First-principles data

Task: estimate the MACE-MPA-0 (machine-learned potential) result for ScGaAl$_{2}$N$_{4}$ (space group Cm, No. 8).
Answer: lowest zone-centre optic mode frequency (negative when imaginary) 148.0 cm⁻¹

Task: estimate the SevenNet-0 (machine-learned potential) result for Li$_{3}$In (space group Fm$\bar{3}$m, No. 225) (-3% strain applied along the [110] axis).
Answer: average volume per atom 18.5 Å³/atom

Q: What does DFT-LDA give for HfZrNb$_{2}$W$_{2}$ (space group Pmma, No. 51) (at the lattice parameters of HfZrV$_{2}$W$_{2}$)?
A: The electronic density of states near the Fermi level (within about 0.4 eV) is 0.758 states/eV per atom.

Q: What does GGA-PBEsol give for rhombohedral lanthanum orthochromite (+0.75% strain applied along the [0001] axis)?
A: The unit cell dimension a is 5.466 Å, the length of lattice vector c is 13.22 Å, the volumetric mass density is 6.959 g/cm³, the nearest-neighbor distance averaged over all atoms is 2.043 Å, the shortest La–neighbor distance in the first coordination shell is 2.415 Å and the longest La–X distance (X = first-shell neighbor) is 2.728 Å.
As measured, unstrained LaCrO3 (R-3c) has a = 5.53, c = 13.354 Å (diffraction). As measured, unstrained LaCrO3 (perovskite, Pnma) has a density of 6.74 g/cm³.

Task: estimate the GGA-PBEsol result for VSi (space group Amm2, No. 38) (remark: doubtful: it includes the strain energy of another functional's geometry).
Answer: formation energy -0.42 eV/atom

Task: estimate the GGA-PBE result for MgZnO2 (space group P-4m2) (+2.4% biaxial strain in the (100) plane).
Answer: lowest zone-centre optic mode frequency (negative when imaginary) 174.8 cm⁻¹

Q: What does GGA-PBEsol give for ZrTiN$_{2}$ (space group P$\bar{6}$m2, No. 187) (-0.75% isotropic strain within the (0001) plane) (remark: without LO-TO splitting)?
A: The ω$_{max}$(Γ) is 683 cm⁻¹.

Task: estimate the SevenNet-0+D3(BJ) (machine-learned potential) result for titanium(IV) oxide (space group P4$_{2}$/nmc, No. 137).
Answer: formation energy -3.02 eV/atom
When TiO2 (rutile, P42/mnm) is measured, the formation enthalpy is -942 kJ/mol (298 K).